Computed values

cadmium(II) telluride was studied in DFT-PBE, where its average volume per atom equals 36 A^3/atom. Measurements on it find a volume of 34.01 Å³/atom (diffraction). SnGeSeTe in R3m, No. 160 was studied in rev-vdW-DF2, where its average volume per atom equals 29 A^3/atom. ordered Hf0.5Ti0.5N in P4/nmm, No. 129 was studied in PET-OMAD-S (machine-learned potential), where its average volume per atom equals 10 A^3/atom. SnGe2S6 in C2, No. 5 was studied in DFT-PBE, where its average volume per atom equals 26 A^3/atom. Within SevenNet-l3i5 (machine-learned potential), AlGa2PAs2 in Imm2, No. 44 is found to have an average volume per atom of 23 A^3/atom. MoSSe in Cm, No. 8 was studied in PET-OMAD-S+D3(BJ) (machine-learned potential), where its average volume per atom equals 17 A^3/atom. InGaO3 in R3c was studied in PET-MAD-S 1.6+D3(BJ) (machine-learned potential), where its average volume per atom equals 11 A^3/atom. Experiment gives InGaO3 (P63/mmc) a volume of 11.42 Å³/atom (diffraction). ordered Al0.75In0.25 in I4/mmm, No. 139 was studied in DFT-PBEsol, where its average volume per atom equals 19 A^3/atom.